Crystal & Symmetry & System & Functional & Remark & Result & experiment \\
\hline
Sn2GeSe6 & - & nanosheet & LDA & - & hole conductivity effective mass (directional harmonic mean) 0.305 mₑ & - \\
HfCl4 & P2/c, monoclinic & -1.5% isotropic strain within the (001) plane & LDA & - & V/N 24.1 A^3/atom & unstrained HfCl4 (P2/c): volume = 27.35 Å³/atom (diffraction) \\
Zr3Nb3C4 & P3m1, trigonal & - & LDA & - & crystallographic density Dx 7.186 g/cm^3; nearest-neighbor distance averaged over all atoms 2.192 angstrom; length of lattice vector a 3.187 angstrom; c 15.78 angstrom; mean distance between the Zr site and its first-shell neighbors 2.267 angstrom & - \\
NiAg2In & P3m1, trigonal & at 6 GPa & PBEsol & - & relative change in volume ΔV/V0 -4.824 % & - \\
Ga2SeS & P-6m2, hexagonal & -1.5% isotropic strain within the (0001) plane & PET-OMat-S+D3(BJ) (machine-learned potential) & without LO-TO splitting & top zone-centre optical mode 349 cm^-1 & unstrained GaSe0.5S0.5 (alloy, layered hexagonal, P63/mmc): highest zone-centre phonon = 340 cm⁻¹ (Raman spectroscopy) \\
rock-salt BaS & Fm-3m, cubic & +1.5% isotropic strain within the (001) plane & PBEsol & without LO-TO splitting & top zone-centre optical mode 158 cm^-1 & unstrained BaS (Fm-3m): highest zone-centre phonon = 150 cm⁻¹ (infrared reflection TO mode) \\
Pt3Zn5 & Pmm2 & +0.75% biaxial strain in the (001) plane & optB88-vdW & - & DOS within ~0.2 eV of EF 0.333 states/eV per atom & - \\
SrHgPBr & Pmm2, orthorhombic & - & HSEsol & - & theoretical bandgap energy 1.34 eV & - \\
TiGePTe2 & - & nanosheet, +2% equibiaxial in-plane strain & PBEsol+SOC & - & theoretical bandgap energy 0.00 eV & - \\
SnOHCl & Pmm2, orthorhombic & keeping the TiOHCl lattice & MS2 & - & theoretical bandgap energy 0.00 eV & - \\
Ni2In-type BaH2 & - & - & PBE & doubtful: it includes the strain energy of another functional's geometry & relative energy E_rel (reference: Pnma structure) 22.96 meV atom⁻¹ & - \\
CuGaSiO4 & Cc & +1.5% biaxial strain in the (001) plane & PBE & - & CBM effective mass 1.44 mₑ & - \\
ScTeCl & - & nanosheet & r2SCAN & without LO-TO splitting & top zone-centre optical mode 451 cm^-1 & - \\
Ba2MnNiO6 & P4/mmm, tetragonal & - & PBE & - & length of lattice vector a 3.929 angstrom; c 8.105 angstrom; crystallographic density Dx 6.428 g/cm^3; nearest-neighbor distance averaged over all atoms 2.107 angstrom & - \\
FeCoSi4 & R-3m, rhombohedral & +1.2% isotropic strain within the (0001) plane & PBE & - & theoretical bandgap energy 0.00 eV & - \\
BaCaRu2O6 & I-42m, tetragonal & keeping the SrCaRu2O6 lattice & LDA & - & nearest-neighbor distance averaged over all atoms 2.037 angstrom; average of the 4 shortest interatomic distances from the Ba site 2.569 angstrom & - \\
Ba2ScTaO6 & Pmm2, orthorhombic & -1.5% axial strain in the [100] direction & MACE-MPA-0 (machine-learned potential) & - & V/N 14.4 A^3/atom & - \\
Ga2Sb2SeSTe4 & Imm2, orthorhombic & - & PBE & - & theoretical bandgap energy 0.00 eV & - \\
TaNbC2 & Ama2 & - & MACE-MPA-0 (machine-learned potential) & - & enthalpy of formation -0.23 eV per atom & - \\
Pb3ZrSn2O9 & P-3m1 & on the lattice of Pb3ZrTi2O9 & PBE & - & nearest-neighbor distance averaged over all atoms 2.185 angstrom; average of the 6 shortest interatomic distances from the Sn site 2.021 angstrom & - \\
In3GaP4 & I-43m, cubic & - & PET-MAD-S 1.6 (machine-learned potential) & without LO-TO splitting & top zone-centre optical mode 315 cm^-1 & - \\
TeI & - & nanosheet, -1.5% equibiaxial in-plane strain & PET-MAD-S 1.6 (machine-learned potential) & - & strain energy per atom 1.404 meV atom⁻¹; average in-plane stress σ2D (+ tensile, − compressive) -0.299 N/m & - \\
MnFe3 & Cmmm, orthorhombic & - & PBEsol & - & enthalpy of formation 0.04 eV per atom & - \\
CdZn3Te4 & P3m1, trigonal & - & PBEsol & doubtful & static dielectric constant ε0 11.4 & - \\
Cu2PbGeO4 & P-3m1, trigonal & at 4 GPa & PBE & - & V/N 14.8 A^3/atom & - \\
Sc5AlIn2N8 & P2, monoclinic & -0.75% isotropic strain within the (001) plane & PBEsol & - & hole conductivity effective mass (directional harmonic mean) 0.636 mₑ; strain energy per atom 2.003 meV atom⁻¹; average of the two in-plane principal stresses (tension taken as positive) -3.644 GPa & - \\
HgSeWO6 & P-42_1m, tetragonal & - & rev-vdW-DF2 & - & CBM effective mass 1.12 mₑ & - \\
InGaAlN3 & Cm, monoclinic & - & PBE & - & CBM effective mass 0.15 mₑ & - \\
GeS & Cmcm & - & rev-vdW-DF2 & - & enthalpy of formation -0.36 eV per atom & GeS (Pnma): formation enthalpy = -69 kJ/mol (298 K) \\
HS & P41212 & - & rev-vdW-DF2 & - & elastic constant C33 17.68 GPa; elastic constant C44 9.45 GPa; isotropic Poisson ratio (VRH) 0.278 & - \\
In2SeS & Pmn21 & - & PBEsol & without LO-TO splitting & top zone-centre optical mode 290 cm^-1 & - \\
BaSc2SnO6 & R32, rhombohedral & - & vdW-DF-C09 & doubtful & hole conductivity effective mass (directional harmonic mean) 1.833 mₑ & - \\